crystal; symmetry; system; theory; remark; result; experiment
GeRu7Si6; P4/mmm; -; MACE-MPA-0 (machine-learned potential); -; lowest zone-center optical phonon frequency (negative if imaginary) 48.09 cm^-1; -
MgZn3S3Te; P3m1; -; DFT (PBEsol); -; lowest zone-center optical phonon frequency (negative if imaginary) 24.74 cm^-1; -
BGa3P4; Amm2; -; WC; doubtful; electron band mass 0.42 m_0; -
Al4CeGa2Ir; P4/mmm; shear strain of +4.5% between the [110] and [001] directions; DFT (r2SCAN); -; calculated band-gap energy 0.00 eV; -
MnNi6Sn; P4/mmm; -; DFT (PBEsol); -; magnetic moment per atom 0.57 Bohr magnetons per atom; -
PtSnU; P-62m; +1.5% strain along [1-100], no Poisson relaxation; DFT (r2SCAN); -; calculated band-gap energy 0.00 eV; -
Y2Ni4AlSi3; P-4m2; +1.6% biaxial strain in the (001) plane, other dimensions held; PET-OMat-S (machine-learned potential); -; "ΔE vs. the undeformed cell 6.477 meV atom⁻¹; mean biaxial stress (tension positive) 4.135 GPa"; -
Ag3InPd3Sb; Imm2; -; DFT (LDA); -; electronic density of states near the Fermi level (within about 0.2 eV) 0.388 states/eV per atom; -
Ag4GaIn; Cmcm; -1% equibiaxial strain in (100); hybrid DFT (HSE06); -; calculated band-gap energy 0.00 eV; -
GeMo3Nb3Pb; R3; uniaxial strain ∥ [0001]: +3%; hybrid DFT (HSE06); -; "electronic density of states near the Fermi level (within about 0.2 eV) 0.327 states/eV per atom; ΔE vs. the undeformed cell 10.42 meV atom⁻¹; axial stress under uniaxial loading (tensile positive) 6.600 GPa"; -
CoMn2Sn; F-43m; at 10 GPa; DFT (r2SCAN); -; "electronic density of states near the Fermi level (within about 0.2 eV) 0.603 states/eV per atom; average electron speed at the Fermi level 3.608 10⁵ m/s; spin polarization near EF -46.39 %; largest atomic spin magnetic moment 3.729 Bohr magnetons"; -
AgAlP2S5Se; P1; -; TASK; -; calculated Eg^dir 3.143 eV; -
SrGeF6 (strontium hexafluorogermanate); Fm-3m; -; hybrid DFT (HSE06); -; "a 8.426 Å; crystallographic density Dx 3.044 g/cm3; average nearest-neighbour interatomic distance 1.875 Å"; -
CsTlCl3; Pm-3m; -; DFT (r2SCAN); -; electronic density of states near the Fermi level (within about 0.2 eV) 0.193 states/eV per atom; -
CdIn7; Fm-3m; -; DFT (LDA); -; calculated band-gap energy 0.00 eV; -
CrNi6Y; P4/mmm; -; PET-OMat-S (machine-learned potential); -; B0 144 GPa; -
HfSTe; R-3m; at 6 GPa; SCAN+rVV10; -; electronic density of states near the Fermi level (within about 0.2 eV) 0.231 states/eV per atom; -
ZrNi8; I4/mmm; spins ferromagnetic; DFT (LDA); -; magnetic moment per atom 0.17 Bohr magnetons per atom; -
Pb2SrTe3; P-3m1; lattice fixed to that of SrSn2Te3; DFT (r2SCAN); -; Debye temperature from elastic wave velocities 193.7 K; -
AsRhSr; P2_13; -; WC; -; cell volume per atom 23.0 Å3/atom; -
Ti2NiCd5; I4/mmm; -; DFT (PBEsol); -; "elastic stiffness coefficient c33 131.9 GPa; elastic stiffness coefficient c44 65.86 GPa; Poisson's ratio (Voigt–Reuss–Hill average) 0.333; speed of sound (longitudinal, polycrystalline) 4.260 km s⁻¹; transverse wave speed cT in a polycrystalline solid 2.134 km s⁻¹; Debye temperature from elastic wave velocities 274.7 K"; -
CuTeAsSe; R3m; -; DFT (PBEsol); doubtful: the gap is so narrow that the bands may be inverted; harmonic average of the effective mass of holes over crystal directions 0.337 m_0; -
CuIr4Sb3Sr2; P-4m2; -; DFT (r2SCAN); -; "crystallographic density Dx 10.90 g/cm3; average nearest-neighbour interatomic distance 2.749 Å; a 4.366 Å; average first-shell bond length around the Ir site 2.617 Å"; -
FeHg2SeTe2; C2/m; -; hybrid DFT (HSE06); -; largest atomic spin magnetic moment 2.951 Bohr magnetons; -
C8O4S2; Pnnm; -; r2SCAN+D3(BJ); doubtful; cell volume per atom 14.1 Å3/atom; C8O4S2 (Pca21): volume 14.67 Å³/atom (diffraction)
AgAuSc; I4mm; -; DFT (LDA); -; "electronic density of states near the Fermi level (within about 0.2 eV) 0.361 states/eV per atom; average electron speed at the Fermi level 5.499 10⁵ m/s; G_VRH 55.46 GPa; aggregate Young's modulus Y (VRH) 147.2 GPa; elastic stiffness coefficient c11 174.4 GPa; elastic stiffness coefficient c12 141.0 GPa"; -
O8SiSn3; I-42m; lattice fixed to that of Zr3SiO8; AM05; -; calculated band-gap energy 1.22 eV; -
C16H8F4I2N2O2; P-1; -; DFT (LDA); -; electron band mass 1.61 m_0; -
Co2C (dicobalt carbide); Pnnm; -; WC; doubtful: the average over energy may be far from the value at the Fermi level itself, and can even change the other way; electronic density of states near the Fermi level (within about 0.2 eV) 0.941 states/eV per atom; -
FeBr3 (iron tribromide); R-3; at 2 GPa; r2SCAN+rVV10; -; cell volume per atom 24.9 Å3/atom; -
AsSb2Te; C2/m; shear strain of +3% between the [010] and [100] directions; DFT (PBEsol); -; "electronic density of states near the Fermi level (within about 0.4 eV) 0.551 states/eV per atom; ΔE vs. the undeformed cell 1.884 meV atom⁻¹; shearing stress 0.663 GPa"; -
LiSnCl3 (lithium trichlorostannate); Pm; -; hybrid DFT (HSE06); -; calculated Eg^dir 4.373 eV; -